Ga2Al2GeO8 (C2/m) (+2% uniaxial strain along [001]) was studied in DFT (PBEsol), where its unit-cell parameter a equals 11.90 angstrom, its b-axis lattice constant equals 2.940 angstrom, its c lattice constant equals 9.473 angstrom, its ρ equals 4.865 g cm⁻³, its average nearest-neighbor distance equals 1.850 angstrom and its minimum first-shell coordination distance d_min of Ga equals 1.821 angstrom.
Within DFT-LDA, stannite-type Cu2ZnSnSe4 (-2% axial strain in the [001] direction) is found to have a strain energy of 1.352 meV/atom and a σ (uniaxial, tension positive) of -0.925 GPa.
Within DFT (PBE), cubic CoPdCuIn intermetallic (F-43m) (under 4 GPa pressure) is found to have a calculated energy gap of 0.00 eV.
Ru2Co2PdSi10 (R3m) was studied in DFT (r2SCAN), where its heat of formation equals -0.31 eV/atom.
trigonal SnPd2Te4Se2 (P3m1) was studied in PBE+D3(BJ), where its heat of formation equals -0.25 eV/atom.
orthorhombic GeSi7 (Amm2) (+0.5% biaxial strain parallel to (100)) was studied in DFT (PBEsol), where its calculated energy gap equals 0.34 eV.
As measured, La11Ni4In9 (Cmmm) has a = 15.017 Å (polycrystal, powder X-ray diffraction, on the paper's own axes). Within DFT (PBE), orthorhombic La11Ni4In9 intermetallic (Cmmm) is found to have a unit-cell parameter a of 15.13 angstrom, a b-axis lattice constant of 22.65 angstrom and a c lattice constant of 3.833 angstrom.
Within DFT (PBEsol), orthorhombic BiSbO4 (Cmmm) (under 4 GPa pressure) is found to have a calculated min. direct gap of 1.927 eV.
Cd4P6ICl (C2) (+1.6% biaxial strain in the (010) plane, other dimensions held) was studied in DFT (r2SCAN), where its harmonic average of the effective mass of holes over crystal directions equals 0.557 m_0, its strain energy equals 3.522 meV/atom and its mean in-plane stress σ∥ (positive = tensile) equals 1.686 GPa.
In experiments on KO3 (I4/mcm), a = 8.648 Å (single crystal, 248 K, single-crystal X-ray diffraction). Within DFT (PBE), tetragonal potassium oxide (KO3) (I4/mcm) is found to have a unit-cell parameter a of 8.836 angstrom, a c lattice constant of 7.161 angstrom, a ρ of 2.070 g cm⁻³ and an average nearest-neighbor distance of 1.755 angstrom.
monoclinic aluminum tantalum niobium oxide (Al2TaNbO8) (Cm) (+0.75% biaxial strain parallel to (001)) was studied in WC, where its electron effective mass equals 1.48 m_0.
Within DFT (PBEsol), cubic LiRhAl2 intermetallic (Fm-3m) (-1% biaxial strain parallel to (001)) is found to have a D(E) averaged from about 0.2 eV below to about 0.2 eV above EF of 0.364 states/eV per atom, a Fermi velocity averaged over the Fermi surface of 8.145 10⁵ m/s, a strain energy of 1.098 meV/atom and a mean in-plane stress σ∥ (positive = tensile) of -1.248 GPa.